DFT results

crystal & symmetry & case & functional & remark & result & measured \\
\hline
Lu-Cu compound LuCu$_5$ & F-43m, #216 & biaxial ε$_∥$ = +1%, (001) plane & PBE & - & electronic DOS in a window of about ±0.2 eV centered on the Fermi energy 0.533 states/eV per atom & - \\
VFe3N & Pm-3m & - & MACE-MPA-0 (machine-learned potential) & - & G$_{VRH}$ 95.46 GPa; Hill Young's modulus E$_H$ 247.4 GPa; c$_{11}$ 345.1 GPa; c$_{12}$ 130.3 GPa; c$_{44}$ 88.25 GPa & - \\
hübnerite (manganese(II) tungstate) & - & biaxially strained by +4.5% in the (100) plane & SevenNet-0 (machine-learned potential) & - & atomic volume 12.7 Å³/atom & unstrained MnWO4 (P2/c): volume = 11.58 Å³/atom (diffraction) \\
Cd2ZnN2 & I4/mmm & - & PBEsol & - & electronic DOS in a window of about ±0.2 eV centered on the Fermi energy 0.096 states/eV per atom & - \\
Ag-In compound Ag$_3$In & P-3m1, #164 & - & r2SCAN & without LO-TO splitting & highest Γ-point phonon frequency 159 1/cm & - \\
luzonite-type Ga$_3$AlAs$_4$ & - & biaxial ε$_∥$ = +2.4%, (001) plane & RPBE+D4 & - & conduction-band effective mass 0.06 m_e & - \\
indium gallium nitride InGaN$_2$ & Cm, #8 & +0.5% axial strain in the [001] direction & PBEsol & - & computed energy gap 0.41 eV & In0.5Ga0.5N (alloy, wurtzite, P63mc): band gap = 1.75 eV (film, 295 K, optical absorption) \\
platinum titanium silicide Pt$_6$TiSi$_2$ & P-6, #174 & biaxial ε$_∥$ = -1%, (0001) plane & rSCAN & - & atomic volume 14.9 Å³/atom & - \\
tetradymite-type Sb$_2$SeTe$_2$ & - & biaxial ε$_∥$ = -1%, (0001) plane & PBE+D3(BJ) & without LO-TO splitting & highest Γ-point phonon frequency 183 1/cm & unstrained Sb2SeTe2 (rhombohedral tetradymite-type, R-3m): highest zone-centre phonon = 168 cm⁻¹ (300 K, polarised micro-Raman) \\
Co7Cu & C2/m & -0.5% uniaxial strain along [001] & MACE-MPA-0 (machine-learned potential) & - & atomic volume 11.0 Å³/atom & - \\
Re2MoO9 & Cmmm & - & PBE & - & atomic volume 15.1 Å³/atom & - \\
aluminum indium nitride Al$_3$InN$_4$ & Pm-3m, #221 & - & WC & - & conduction-band effective mass 0.37 m_e & - \\